Lu7Pd2Te2 (Imm2): calculated and measured properties

Volume: calculated: DFT (PBE) 25.82 Å³/atom; r2SCAN+rVV10 25.03 Å³/atom; r2SCAN meta-GGA 25.43 Å³/atom | lab: 25.34 Å³/atom (diffraction)